α-NaNH2: calculated and measured properties

Highest zone-center phonon (calculated without LO-TO splitting). Calculations give 3457 cm⁻¹ with r2SCAN and 3351 cm⁻¹ with PBEsol. In the lab it is 3261 cm⁻¹ (powder, 295 K, Raman spectroscopy) and 3258 cm⁻¹ (powder, 295 K, Raman spectroscopy).

Formation energy. Calculations give -0.415 eV/atom with r2SCAN, -0.409 eV/atom with PET-OMAD-S (machine-learned potential) and -0.396 eV/atom with PBEsol. Experiment gives -123.84 kJ/mol, or -0.32088 eV/atom (formation enthalpy, 298 K).

Density. Calculations give 1.44 g/cm³ with r2SCAN and 1.438 g/cm³ with PBEsol. Experiment gives 1.39 g/cm³ (298 K), 1.37 g/cm³, 1.35 g/cm³ and 1.4 g/cm³.